Simulation summary

1. RuCrAs2 (space group Pmc21): PBEsol magnetic moment 0.58 μB/atom
2. CsInVCl6 (space group P312), moments aligned in the same direction: HLE16 magnetic moment 0.33 μB/atom
3. FeZnTi2O6 (space group R3): HSE06 magnetic moment 0.40 μB/atom
4. Li14Mn2O9 (space group P-3): HSE06 magnetic moment 0.40 μB/atom
5. VZr2S3Se3 (space group R3): r²SCAN+D3(BJ) magnetic moment 0.12 μB/atom
6. BaLaFeTaO6 (space group Cm), lattice fixed to that of BaLaFeBiO6: r2SCAN magnetic moment 0.40 μB/atom
7. ScCr2AlO6 (space group R3), -0.8% uniaxial strain along [0001]: LDA+U magnetic moment 0.60 μB/atom
8. CoCu4In3 (space group P3m1): SCAN+rVV10 magnetic moment 0.24 μB/atom
9. Tl2VSiO5 (space group P4/nmm): r2SCAN magnetic moment 0.11 μB/atom
10. USbTe (space group P4/nmm): LDA magnetic moment 0.83 μB/atom [measured: saturation moment per atom = 0.6433 μB (2 K, vibrating-sample magnetometry)]
11. Ti2CuAl3 (space group P63/mmc): HSE06 magnetic moment 0.31 μB/atom
12. Fe2PtNi9 (space group Cmmm), -1.5% [001] uniaxial strain: PBEsol magnetic moment 0.95 μB/atom
13. TiFe4In (space group F-43m), biaxial ε∥ = +1.6%, (111) plane: r2SCAN (remark: doubtful) magnetic moment 1.32 μB/atom
14. Mo3Mn5 (space group P4/mmm): LDA magnetic moment 0.52 μB/atom
15. AgMnO2 (space group P-1): AM05 magnetic moment 0.00 μB/atom
16. C15 HfCo2 (space group Fd-3m): v2-sregTM magnetic moment 0.63 μB/atom
17. MnPdNi6 (space group P-6m2): r2SCAN magnetic moment 1.06 μB/atom
18. BaIrRhO6 (space group P-31m): r2SCAN magnetic moment 0.02 μB/atom
19. MnAu5Ag2 (space group I4/mmm): r²SCAN+rVV10 magnetic moment 0.57 μB/atom
20. Mn3FePd2 (space group P4/mmm): PBEsol magnetic moment 1.88 μB/atom
21. MnTi2Se4 (space group C2/m), spins parallel: rMS-RPBEl magnetic moment 0.45 μB/atom
22. Ir2CoPdSi2 (space group P3m1), -2% biaxial strain in the (0001) plane: HSEsol magnetic moment 0.32 μB/atom
23. Ti2Mn2VNiAl2 (space group P-4m2): r2SCAN magnetic moment 0.89 μB/atom
24. FeCo2Pt5Ni2 (space group P2/m): HSE06 magnetic moment 1.23 μB/atom